Computed values

PET-OMAD-S (machine-learned potential) gives TiAuB (Cmcm) (on the lattice of TiCuB) (remark: without LO-TO splitting) a highest zone-center phonon of 961 cm⁻¹.

DFT (PBEsol) gives LaRh2B2O (I4/mmm) (+4.5% shear strain between [110] and [001]) (remark: without LO-TO splitting) a highest zone-center phonon of 664 cm⁻¹.

DFT (r2SCAN) gives HgZn4SSe4 (R3m) (+1% biaxial strain in the (10-10) plane, other dimensions held) (remark: without LO-TO splitting) a highest zone-center phonon of 309 cm⁻¹.

DFT (r2SCAN) predicts that AlGa2InSb4 (Amm2) (-1% isotropic strain within the (100) plane) (remark: without LO-TO splitting) has a highest zone-center phonon of 318 cm⁻¹.

rVV10 gives CdSn3O4 (Amm2) (remark: without LO-TO splitting) a highest zone-center phonon of 468 cm⁻¹.

r2SCAN+D3(BJ)-ATM predicts that zinc-blende BP (remark: without LO-TO splitting) has a highest zone-center phonon of 826 cm⁻¹. Experiment gives BP (F-43m) a highest zone-centre phonon of 794 cm⁻¹ (zinc blende, 300 K, Raman scattering).

DFT (PBEsol) gives ZrBa2S2Te2 (I4/mmm) (remark: without LO-TO splitting) a highest zone-center phonon of 331 cm⁻¹.

PET-OMat-S+D3(BJ) (machine-learned potential) predicts that AlGa3PAs3 (P3m1) (+2% isotropic strain within the (0001) plane) (remark: without LO-TO splitting) has a highest zone-center phonon of 368 cm⁻¹.

HSE03 predicts that CuPd3 (Pmmm) (remark: without LO-TO splitting) has a highest zone-center phonon of 216 cm⁻¹.

DFT (r2SCAN) gives Ga4NPAs2 (P-42m) (remark: without LO-TO splitting) a highest zone-center phonon of 452 cm⁻¹.

PET-OMAD-S (machine-learned potential) gives Al7NP6 (I-4m2) (at the lattice parameters of Ga7NP6) (remark: without LO-TO splitting) a highest zone-center phonon of 524 cm⁻¹.

DFT (PBEsol) predicts that Zr6CN5 (P4/mmm) (remark: without LO-TO splitting) has a highest zone-center phonon of 567 cm⁻¹.